Calculated properties

We ran r2SCAN+rVV10 on Y4BiAs3 (space group P63/mmc) and found that its bulk modulus B is 77 GPa.
We ran DFT-r2SCAN on tetragonal AuPt3Sc2Si4 (space group P-4m2, no. 115) and found that its bulk modulus B is 164 GPa.
Experiment gives SnSe (Pnma) a bulk modulus of 31 GPa (isothermal). When SnSe (space group P21/m) is calculated with r2SCAN+rVV10, the bulk modulus B is 31 GPa.
When tetragonal ordered MnGa0.5Al0.5 (space group P4/mmm, no. 123) is calculated with DFT-r2SCAN, the bulk modulus B is 101 GPa.
When tetragonal GaZnCu2S4 (space group I-42m, no. 121) is calculated with DFT-r2SCAN, the bulk modulus B is 84 GPa.
We ran r2SCAN+U on Bi2ZnCrO6 (space group Cm) and found that its bulk modulus B is 93 GPa.
When CrFe3As4 (space group Pm) is calculated with DFT-r2SCAN, the bulk modulus B is 74 GPa.
When hexagonal Hf4GeC2As (space group P-6m2, no. 187) is calculated with DFT-r2SCAN, the bulk modulus B is 171 GPa.